Relaxed structures from a DFT study of Se on O's site in YOF (R-3m)

They can include metastable forms and reference structures, such as a clean host or a free molecule. Learned potentials proposed many of the starting structures, and made any amorphous part.

A periodic cell (F22O21SeY22), relaxed in DD-RSH-CAM with forces of up to 0.15 eV/Å left:
66
Lattice="7.5924 -6.5752 0 -7.5924 -2.1917 6.2998 -1.8981 -7.6711 -6.2998" pbc="T T T"
F 0.2 -8.993 -5.754
Y 3.479 -12.909 -4.555
Y 1.843 -9.792 -4.546
Se -1.908 -7.648 -4.44
O -0.027 -11.08 -3.983
O 3.729 -10.85 -3.983
O -0.013 -13.194 -2.257
O -1.909 -9.861 -2.336
O 5.688 -9.873 -2.294
O -5.671 -9.837 -2.301
O 1.813 -9.827 -2.331
O -3.871 -6.519 -2.3
O 0.038 -6.52 -2.304
Y -3.779 -10.975 -1.721
Y -0.028 -10.956 -1.735
Y 3.761 -10.92 -1.725
Y -5.691 -7.668 -1.742
Y -1.904 -7.657 -1.685
Y 1.894 -7.659 -1.722
Y 5.705 -7.688 -1.681
Y 0.008 -4.366 -1.746
F -5.558 -12.07 -0.774
F 3.652 -8.825 -0.76
F 1.872 -11.984 -0.685
F -1.9 -11.896 -0.736
F -3.756 -8.75 -0.699
F -0.044 -8.725 -0.688
F -1.943 -5.511 -0.698
F 1.917 -5.499 -0.672
F 0.026 -2.298 -0.674
F -7.497 -8.764 -0.605
F 5.522 -8.038 0.549
F -1.882 -13.915 0.568
F -5.565 -7.569 0.65
F -3.782 -10.911 0.717
F 0.01 -10.908 0.706
F -1.898 -7.682 0.719
F 1.876 -7.7 0.703
F -0.036 -4.546 0.663
F -3.797 -4.384 0.703
F 3.688 -4.283 0.665
Y -1.899 -12.008 1.746
Y -7.281 -8.524 1.726
Y -0.036 -2.552 1.71
Y -3.715 -8.773 1.777
Y 0.022 -8.788 1.788
Y 3.807 -8.791 1.756
Y -1.919 -5.572 1.789
Y 1.839 -5.566 1.77
Y -5.643 -5.395 1.757
O -5.625 -9.796 2.296
O -1.864 -9.847 2.331
O 1.914 -9.848 2.327
O -3.795 -6.584 2.326
O -0.008 -6.628 2.332
O 3.737 -6.567 2.275
O -7.519 -6.464 2.306
O -1.926 -3.43 2.346
O -3.766 -8.774 4.025
O -1.858 -5.56 4.034
O -5.659 -5.47 4.02
O 0.019 -8.788 4.072
Y -3.791 -6.579 4.572
Y 0.008 -6.603 4.629
Y -5.659 -3.295 4.611
F -1.969 -7.699 5.72

A periodic cell (F22O21SeY22, charge -1, net moment 1 μB), relaxed in DD-RSH-CAM with forces of up to 0.20 eV/Å left:
66
Lattice="7.5924 -6.5752 0 -7.5924 -2.1917 6.2998 -1.8981 -7.6711 -6.2998" pbc="T T T"
F 0.117 -9.193 -5.798
Y 3.528 -12.924 -4.602
Y 1.832 -9.829 -4.554
Se -1.801 -7.597 -4.478
O -0.024 -11.096 -3.958
O 3.697 -10.866 -3.97
O 1.98 -7.707 -4.045
O -1.901 -9.842 -2.36
O -0.012 -13.207 -2.251
O 5.659 -9.873 -2.303
O -5.669 -9.828 -2.315
O 1.812 -9.818 -2.315
O -3.849 -6.533 -2.323
O -0.017 -6.544 -2.235
Y -5.681 -7.659 -1.759
Y 1.905 -7.61 -1.756
Y 0.048 -4.366 -1.785
Y -3.769 -10.967 -1.739
Y -0.016 -10.942 -1.724
Y 3.754 -10.917 -1.73
Y -1.902 -7.651 -1.69
Y 5.71 -7.694 -1.689
F -5.531 -12.055 -0.774
F -1.872 -11.881 -0.76
F 1.874 -11.988 -0.709
F -3.755 -8.761 -0.718
F 3.673 -8.813 -0.748
F -0.046 -8.737 -0.675
F -1.963 -5.486 -0.677
F -0.06 -2.294 -0.695
F -7.477 -8.751 -0.559
F 1.932 -5.482 -0.642
F -2.135 -13.88 0.526
F 5.504 -7.899 0.582
F -5.513 -7.541 0.588
F -3.757 -10.909 0.689
F 0.017 -10.888 0.686
F -1.901 -7.675 0.705
F 1.883 -7.688 0.689
F -0.006 -4.52 0.651
F -3.818 -4.363 0.698
F 3.702 -4.295 0.655
Y -1.944 -11.99 1.741
Y 3.801 -8.782 1.734
Y 0.003 -2.513 1.688
Y 0.019 -8.789 1.772
Y -3.753 -8.731 1.803
Y -7.148 -8.453 1.814
Y 1.852 -5.562 1.772
Y -1.888 -5.538 1.762
Y -5.642 -5.43 1.794
O -1.865 -9.829 2.327
O 1.91 -9.833 2.32
O 0 -6.621 2.316
O 3.747 -6.553 2.268
O -3.722 -6.524 2.305
O -7.614 -6.392 2.261
O -1.911 -3.387 2.308
O -3.728 -8.795 4.032
O -1.845 -5.525 4.015
O -5.66 -5.382 4.044
O 0.026 -8.768 4.071
Y -3.829 -6.589 4.528
Y -0.009 -6.589 4.621
Y -5.657 -3.254 4.607
F -1.986 -7.7 5.662

A periodic cell (F22O21SeY22, charge -2), relaxed in DD-RSH-CAM with forces of up to 0.15 eV/Å left:
66
Lattice="7.5924 -6.5752 0 -7.5924 -2.1917 6.2998 -1.8981 -7.6711 -6.2998" pbc="T T T"
F 0.104 -9.223 -5.802
Y 3.531 -12.929 -4.609
Y 1.836 -9.855 -4.557
Se -1.776 -7.581 -4.472
O 1.977 -7.753 -4.079
O -0.03 -11.097 -3.955
O 3.697 -10.874 -3.963
O -1.899 -9.84 -2.367
O 5.651 -9.884 -2.302
O -5.662 -9.823 -2.323
O 1.811 -9.818 -2.32
O -3.849 -6.532 -2.33
O -0.012 -13.211 -2.25
O -0.069 -6.576 -2.193
Y -5.677 -7.654 -1.765
Y 1.906 -7.555 -1.795
Y 0.115 -4.396 -1.82
Y -3.766 -10.972 -1.74
Y -0.01 -10.931 -1.718
Y 3.75 -10.914 -1.724
Y -1.922 -7.658 -1.691
Y 5.732 -7.715 -1.691
F -5.52 -12.041 -0.759
F -1.862 -11.882 -0.767
F 1.87 -11.992 -0.721
F -3.765 -8.763 -0.727
F -0.064 -8.755 -0.671
F 3.67 -8.817 -0.738
F -1.996 -5.499 -0.656
F -0.065 -2.304 -0.688
F -7.463 -8.739 -0.55
F 1.935 -5.484 -0.6
F -2.19 -13.863 0.519
F 5.508 -7.893 0.588
F -5.502 -7.533 0.571
F 0.003 -4.518 0.646
F -3.743 -10.911 0.677
F 0.014 -10.886 0.676
F -1.899 -7.682 0.697
F 1.879 -7.688 0.685
F -3.833 -4.353 0.702
F 3.702 -4.301 0.653
Y 3.786 -8.79 1.724
Y 0.002 -2.507 1.686
Y -1.96 -11.969 1.752
Y 0.016 -8.799 1.76
Y -3.791 -8.704 1.832
Y 1.852 -5.565 1.779
Y -5.635 -5.478 1.831
Y -1.86 -5.525 1.752
Y -7.109 -8.432 1.857
O -7.654 -6.372 2.235
O -1.858 -9.823 2.331
O 1.904 -9.827 2.323
O 0.007 -6.63 2.314
O 3.746 -6.558 2.262
O -3.671 -6.498 2.283
O -1.917 -3.375 2.3
O -1.83 -5.513 4.01
O -3.679 -8.828 4.055
O 0.028 -8.76 4.075
O -5.651 -5.316 4.075
Y -3.882 -6.623 4.494
Y -0.02 -6.586 4.622
Y -5.651 -3.219 4.608
F -1.981 -7.704 5.664

A periodic cell (F22O21SeY22, charge -3, net moment 1 μB), relaxed in DD-RSH-CAM with forces of up to 0.20 eV/Å left:
66
Lattice="7.5924 -6.5752 0 -7.5924 -2.1917 6.2998 -1.8981 -7.6711 -6.2998" pbc="T T T"
F 0.071 -9.358 -5.826
Y 3.454 -13.036 -4.607
Y 1.895 -9.832 -4.596
Se -1.811 -7.666 -4.505
O 3.754 -10.937 -4.057
O 0.152 -11.087 -3.932
O -5.655 -9.826 -2.358
O 5.628 -9.863 -2.325
O -1.852 -9.783 -2.308
O 1.863 -9.802 -2.342
O -3.855 -6.55 -2.331
O -0.005 -13.242 -2.158
O -0.099 -6.538 -2.221
Y -3.734 -10.952 -1.822
Y 3.751 -10.918 -1.762
Y 1.888 -7.533 -1.816
Y 0.116 -4.371 -1.797
Y -0.007 -10.956 -1.724
Y -5.677 -7.674 -1.728
Y 5.735 -7.704 -1.694
Y -1.924 -7.636 -1.694
F 3.679 -8.84 -0.752
F -5.481 -11.967 -0.727
F 1.879 -11.969 -0.734
F -1.948 -11.867 -0.721
F -3.793 -8.759 -0.719
F -0.01 -8.714 -0.68
F -2.007 -5.465 -0.663
F 1.926 -5.499 -0.605
F -0.222 -2.33 -0.587
F -7.303 -8.874 -0.498
F -1.634 -13.878 0.514
F 5.223 -7.497 0.522
F -0.01 -10.881 0.643
F -5.521 -7.48 0.6
F 0.029 -4.551 0.581
F 3.706 -4.323 0.608
F -3.743 -10.866 0.743
F -1.913 -7.675 0.665
F 1.876 -7.67 0.69
F -3.861 -4.343 0.69
Y -1.937 -11.969 1.73
Y 3.741 -8.745 1.692
Y 0.005 -8.808 1.76
Y -3.817 -8.673 1.839
Y -7.199 -8.375 1.837
Y -1.828 -5.456 1.766
Y 0.105 -2.619 1.773
Y -5.605 -5.463 1.859
Y 1.769 -5.54 1.854
O -5.676 -9.903 2.199
O -1.973 -3.247 2.193
O -1.857 -9.81 2.339
O 1.888 -9.822 2.329
O -0.04 -6.703 2.315
O -3.654 -6.476 2.281
O 3.657 -6.538 2.346
O -7.611 -6.284 2.308
O -1.926 -5.475 4
O -3.669 -8.802 4.072
O 0.036 -8.754 4.114
O -5.648 -5.291 4.124
Y -3.886 -6.604 4.511
Y -0.072 -6.5 4.594
Y -5.627 -3.186 4.622
F -1.883 -7.494 5.675

A periodic cell (F22O21SeY22, charge -4), relaxed in DD-RSH-CAM with forces of up to 0.19 eV/Å left:
66
Lattice="7.5924 -6.5752 0 -7.5924 -2.1917 6.2998 -1.8981 -7.6711 -6.2998" pbc="T T T"
F 0.049 -9.439 -5.837
Y 3.49 -13.038 -4.637
Y 1.9 -9.856 -4.604
Se -1.794 -7.724 -4.498
O 1.923 -7.739 -4.095
O 3.744 -10.95 -4.029
O 0.226 -11.135 -3.949
O -5.646 -9.829 -2.389
O 5.631 -9.888 -2.322
O -1.834 -9.769 -2.274
O 1.86 -9.817 -2.335
O -3.825 -6.565 -2.334
O -0.089 -6.564 -2.211
O 0.031 -13.336 -2.107
Y -3.683 -11.004 -1.872
Y -0.054 -11.043 -1.757
Y 3.738 -10.937 -1.751
Y 1.891 -7.581 -1.803
Y 0.109 -4.396 -1.796
Y -5.637 -7.71 -1.737
Y -1.915 -7.655 -1.672
Y 5.764 -7.708 -1.686
F 1.887 -12.004 -0.747
F -5.486 -11.88 -0.719
F -1.942 -11.891 -0.662
F 3.675 -8.862 -0.745
F -3.794 -8.786 -0.714
F -1.993 -5.477 -0.656
F 0.005 -8.724 -0.647
F 1.951 -5.535 -0.591
F -0.257 -2.39 -0.567
F -7.251 -8.941 -0.442
F -1.835 -13.934 0.527
F 5.219 -7.511 0.513
F 3.794 -4.29 0.54
F 0.005 -10.928 0.642
F -5.516 -7.505 0.603
F 0.045 -4.609 0.566
F -1.931 -7.715 0.657
F 1.883 -7.696 0.711
F -3.875 -4.369 0.676
F -3.723 -10.883 0.775
Y -1.95 -11.999 1.744
Y 3.744 -8.749 1.688
Y 0.021 -8.869 1.759
Y -3.808 -8.701 1.831
Y -7.185 -8.42 1.848
Y -1.798 -5.463 1.795
Y 0.123 -2.709 1.804
Y 1.723 -5.569 1.908
Y -5.601 -5.498 1.852
O -1.992 -3.25 2.155
O 1.908 -9.865 2.326
O -1.845 -9.84 2.345
O -0.071 -6.794 2.306
O -3.655 -6.507 2.27
O 3.683 -6.521 2.331
O -7.627 -6.339 2.285
O -2.027 -5.523 4.038
O -3.675 -8.856 4.055
O 0.069 -8.803 4.119
O -5.659 -5.318 4.123
Y -3.914 -6.663 4.501
Y -0.106 -6.452 4.553
Y -5.591 -3.206 4.625
F -1.885 -7.597 5.608

A periodic cell (F22O21SeY22, charge +3, atomic moments summing to 0.9 μB), relaxed in r2SCAN with forces of up to 0.15 eV/Å left:
66
Lattice="7.5924 -6.5752 0 -7.5924 -2.1917 6.2998 -1.8981 -7.6711 -6.2998" pbc="T T T"
F -0.309 -8.612 -5.4
Y 3.574 -12.938 -4.816
Y 1.837 -9.8 -4.559
O 3.712 -10.905 -4.065
O -0.025 -11.027 -4.032
O 1.9 -7.638 -4.011
Se -3.186 -8.493 -3.099
O -3.669 -6.576 -2.453
O -1.898 -9.777 -2.42
O -0.107 -6.618 -2.4
O 0.024 -13.174 -2.285
O -5.752 -9.886 -2.273
O 1.859 -9.853 -2.297
O 5.676 -9.876 -2.341
Y 3.789 -10.887 -1.766
Y 5.674 -7.674 -1.758
Y -0.001 -4.373 -1.848
Y -3.897 -10.973 -1.658
Y 0.053 -11.017 -1.738
Y -5.719 -7.701 -1.742
Y 1.916 -7.674 -1.736
Y -1.684 -7.489 -1.245
F 1.979 -12.085 -0.786
F 1.821 -5.52 -0.765
F 0.024 -2.282 -0.762
F -1.9 -12.055 -0.696
F 3.778 -8.779 -0.708
F -7.585 -8.743 -0.687
F -5.845 -11.973 -0.606
F -0.004 -8.772 -0.629
F -1.951 -5.416 -0.62
F -3.674 -8.705 -0.513
F 5.762 -7.637 0.54
F 0.038 -10.965 0.628
F -5.677 -7.652 0.649
F -0.014 -4.524 0.615
F 3.674 -4.344 0.608
F -3.831 -10.968 0.669
F 1.884 -7.679 0.686
F -3.809 -4.357 0.684
F -1.923 -14.51 0.852
F -1.834 -7.621 0.901
Y 0.05 -2.501 1.457
Y -7.447 -8.658 1.645
Y -1.908 -12.022 1.705
Y 3.794 -8.772 1.709
Y 1.865 -5.555 1.726
Y -5.675 -5.433 1.686
Y -3.784 -8.772 1.772
Y 0.026 -8.796 1.803
Y -1.947 -5.465 1.837
O -7.582 -6.541 2.215
O 3.806 -6.547 2.248
O -1.89 -9.889 2.27
O 1.913 -9.844 2.298
O -3.826 -6.572 2.286
O -1.871 -3.292 2.278
O -0.013 -6.565 2.36
O -3.807 -8.777 4.021
O -0.02 -8.766 4.041
O -5.721 -5.467 3.95
O -1.974 -5.424 4.07
Y -3.88 -6.573 4.527
Y -5.727 -3.285 4.542
Y -0.015 -6.571 4.564
F -1.944 -7.589 5.551
